DFT results

We ran DFT (r2SCAN) on a (11-20) slab of CoW (P-6m2) (thickness t = 5.4 Å) (remark: doubtful) and found that its work function is 4.25 eV. When Sn on the Bi site in a sheet of BiS3Sb (1 in every 4 substituted) is calculated with HSEsol, the work function is 5.78 eV. When a (010) slab of CoPW (Pnma) (thickness t = 7.5 Å) is calculated with DFT (r2SCAN), the work function is 4.83 eV. We ran RPBE on a (010) slab of As4HfMo (Cm) (thickness t = 5.0 Å) and found that its work function is 4.06 eV. We ran DFT (PBEsol) on a (100) thin film of Al4Sr (around 11 angstroms thick, outermost aluminum swapped out for tin) and found that its work function is 3.87 eV. When the (001) surface of CuS (Cmcm) (5.3 Å film) is calculated with DFT (PBE), the work function is 5.29 eV. We ran rVV10 on a (0001) slab of omega-phase Zr (thickness t = 8.3 Å) and found that its work function is 3.80 eV. Experiment gives Zr (P63/mmc) a work function of 4.05 eV (photoelectric measurement). When a (100) slab of C2MoW (Imm2) (thickness t = 7.3 Å) is calculated with DFT (PBE), the work function is 4.44 eV.